{"formula": "LuWO4", "sg": "P2/c", "xc": "Boltzmann equation in r2SCAN+U", "off-diagonal share of the phonon thermal conductivity at 300 K in an r2SCAN+U BTE calculation [%]": 4.54, "mean phonon Γ/ω at 300 K (r2SCAN+U BTE) [%]": 2.08}
{"formula": "Ca2ScO3", "sg": "Immm", "xc": "isotropic Eliashberg theory in r2SCAN", "isotropic Eliashberg Tc [K]": 0.2}
{"formula": "SrPd3O6", "sg": "Cmmm", "case": "temperature: 300", "xc": "Boltzmann equation in PBEsol", "mean relative phonon linewidth at 300 K (BTE, PBEsol) [%]": 0.67, "relative contribution of phonon coherences to the lattice thermal conductivity at 300 K (BTE, PBEsol) [%]": 0.72}
{"formula": "CuInTeS(11-1) surface", "sg": "Cc", "xc": "r2SCAN", "surface energy per unit area [J/m^2]": 0.40}
{"formula": "Cu2ZnSiSe2S2", "sg": "C2", "xc": "HSE06", "calculated smallest direct gap [eV]": 2.11, "calculated band gap including spin-orbit coupling [eV]": 2.07}
{"formula": "Nb2CAs MAX phase", "xc": "r2SCAN", "modulus of rigidity (G) [GPa]": 130, "E-modulus [GPa]": 325}
{"formula": "Ag2CrO2", "sg": "P-3m1", "xc": "r2SCAN+U", "average volume per atom [Å³ per atom]": 13.1}
{"formula": "Sc3SiSe2", "sg": "C2/m", "xc": "r2SCAN", "ΔHf [eV atom⁻¹]": -1.54}
{"formula": "MgTi4N5", "sg": "Immm", "xc": "r2SCAN", "phonon contribution to the resistivity at T = 300 K along the best-conducting axis [μΩ·cm]": 27.77}
{"formula": "MgHgS2", "sg": "P-4m2", "case": "temperature: 300", "xc": "Boltzmann equation in PET-MAD, on a structure that the potential relaxed and DFT didn't", "isotropic average of the lattice thermal conductivity κl at 300 K from MLP-based BTE calculations [W/m·K]": 2.53, "largest principal value of the lattice thermal conductivity tensor at 300 K (machine learning interatomic potential, phonon BTE) [W/m·K]": 3.09, "κL along the lowest-κ direction at 300 K (MLIP, BTE) [W/m·K]": 1.41, "κL anisotropy (max/min) at 300 K from the phonon BTE with an ML potential": 2.19, "average isotopically pure lattice thermal conductivity at 300 K (BTE, machine-learning potential) [W/m·K]": 2.57, "mean frequency-normalised phonon linewidth at 300 K from MLIP-based Boltzmann transport [%]": 4.10}
{"formula": "ZnO", "xc": "r2SCAN with independent particles and HSE06's gap, where absorption reaches 1 per μm", "photon energy at which the absorption coefficient reaches 1 μm⁻¹ [eV]": 2.52}
{"formula": "GaAs", "xc": "G0W0 from r2SCAN, with spin-orbit coupling where it matters, averaged at 300 K, over all directions", "direction-averaged hole mass from G0W0 [mₑ]": 0.386, "observed": "hole mass 0.5 m_e (zinc blende)"}
{"formula": "CaCrF5", "sg": "C2/c", "xc": "r2SCAN+U", "calculated smallest direct gap [eV]": 3.37}
{"formula": "Sc4NS3", "sg": "Cmmm", "case": "spin-orbit: if heavy", "xc": "isotropic Eliashberg theory in r2SCAN", "superconducting critical temperature Tc (isotropic Migdal–Eliashberg, r2SCAN, with any spin–orbit coupling correction) [K]": 0.2}
{"formula": "ordered Mg0.5Hg0.25Zn0.25Te", "sg": "I-42m", "xc": "r2SCAN+rVV10", "modulus of rigidity (G) [GPa]": 15, "E-modulus [GPa]": 41}
{"formula": "Sn2GeSi", "sg": "I-42d", "xc": "Boltzmann equation in the hybrid HSE06", "κph anisotropy ratio (max/min, 300 K, HSE06-BTE)": 1.05, "lowest principal lattice thermal conductivity (LTC) at 300 K from an HSE06 phonon BTE calculation [W/m·K]": 59.80, "mean phonon Γ/ω (HSE06, 300 K) [%]": 0.4, "direction-averaged lattice thermal conductivity κ_lat at 300 K from the HSE06 phonon BTE [W/m·K]": 61.89}
{"formula": "Pr4Pt3Te", "sg": "P63/mmc", "xc": "r2SCAN+rVV10", "remark": "4f moments left out", "magnetic moment per atom [μB/atom]": 0.00}
{"formula": "ZrReSi", "sg": "P-62m", "xc": "r2SCAN", "electrical resistivity at 300 K [μΩ·cm]": 47.2}
{"formula": "CdIn4P4Se", "sg": "R3m", "xc": "Boltzmann equation in r2SCAN", "proportion of κL due to wave-like phonon tunnelling at 300 K (Boltzmann equation, r2SCAN) [%]": 0.54, "highest-to-lowest directional ratio of lattice thermal conductivity κl at 300 K obtained by solving the BTE with r2SCAN force constants": 1.71, "lowest directional κL at 300 K (r2SCAN, phonon BTE) [W/m·K]": 9.42, "average phonon linewidth-to-frequency ratio at 300 K from the Boltzmann transport equation with r2SCAN [%]": 0.74, "average κL (r2SCAN, 300 K) [W/m·K]": 13.86}
{"formula": "ordered GaSe0.5S0.5(0001) surface", "sg": "P3m1", "xc": "r2SCAN+rVV10", "surface energy per unit area [J/m^2]": 0.09}
{"formula": "DyCd", "sg": "Pm-3m", "xc": "r2SCAN", "average volume per atom [Å³ per atom]": 25.8}
{"formula": "K3As", "sg": "P63/mmc", "xc": "HSE06+D3", "average volume per atom [Å³ per atom]": 34.2, "observed": "volume 36.99 Å³/atom (diffraction)"}
{"formula": "ZnNb3Se6", "sg": "P6322", "xc": "r2SCAN", "density ρ [g/cc]": 6.56, "energy above the lowest-energy combination of other phases [meV per atom]": 40, "cohesive energy (E_coh) [eV atom⁻¹]": 4.55, "density of states at the Fermi level [per eV per atom]": 0.36}
{"formula": "Fe7Ga", "sg": "P4/mmm", "xc": "r2SCAN+rVV10", "⟨ε2^inter⟩ (λ = 800–2500 nm)": 37.5, "average 700–1350 nm optical absorption per particle volume for a small spherical nanoparticle in water [μm² per μm³]": 5.3, "average 400–700 nm optical absorption per particle volume for a small spherical nanoparticle in water [μm² per μm³]": 15.5}